Formula  Space group  Case  Functional  Remark  Result  measured
Zn2AgHf2  P4/mbm  -  HSE06  -  calculated band-gap energy 0.00 eV  -
MgCd3S3Se  P3m1  (11-20) surface, 4.1 Å film  r²SCAN  -  ionisation energy 6.44 eV  -
MgCoZn12  C2/m  -  r²SCAN  -  average volume per atom 14.2 Å³/atom  -
CuAu I  -  (101) surface, 15.5 Å thick film  r2SCAN+SOC  doubtful: it includes the strain energy of another functional's geometry  surface energy σ 1.15 J/m^2  -
WZ InP  -  substitutional Ru on the In site, 1 out of 24  r²SCAN  -  calculated max. energy gap near EF 0.850 eV; calculated E_gap (HOMO-LUMO) 0.000 eV  InP (P63mc): band gap 1.42 eV (nanostructure, 300 K, photoluminescence)
Co3Fe2Ge  P-3m1  neutral Ge-site vacancy, supercell of 36 atoms  LDA  doubtful  density of electronic states g(E) within roughly 0.4 eV on either side of the Fermi level 0.978 states/eV per atom; degree of spin polarisation around EF -54.99 %; total spin moment per cell 57.56 Bohr magnetons  -
Sn2In4Ag3Au3Pd3  R3  -  PBEsol  -  E_f -0.22 eV atom⁻¹  -
Al4Pt2Ti  R-3m  (10-11) surface, 10.9 Å thick film  MVS  -  density of electronic states g(E) within roughly 0.2 eV on either side of the Fermi level 0.425 states/eV per atom; degree of spin polarisation around EF 30.38 %; largest on-site spin moment 0.878 Bohr magnetons  -
ZnV4GeC2  P-6m2  (11-20) surface, 4.4 Å thick film  r²SCAN  -  work function 4.06 eV  -
TiCs2F6  Fm-3m  substitutional vanadium on the Ti site, 1 out of 4  r²SCAN  doubtful: the run may have ended in a false, metastable or unconverged electronic or spin state  energy of substitution 3.01 eV  -
Pt3La3Ge  P-1  (010) surface, 10.9 Å thick film  PBEsol  -  work function 2.63 eV  -
CoPTe  Pca2_1  -  MACE-MPA-0 (machine-learned potential)  -  average volume per atom 17.0 Å³/atom  -
GaFe2Mn  Immm  -  HSE06  doubtful: it includes the strain energy of another functional's geometry  E_f -0.02 eV atom⁻¹  -
BaCuBi  P-6m2  (11-20) surface, 6.9 Å film  HISS  doubtful: it includes the strain energy of another functional's geometry  surface energy σ 0.65 J/m^2  -
In5P4Sb  Cm  -  PBEsol  -  average volume per atom 27.0 Å³/atom  -
NaCoF3  Pnma  (100) surface, 11.2 Å film  r2SCAN+rVV10  not the ground state  largest on-site spin moment 2.697 Bohr magnetons  -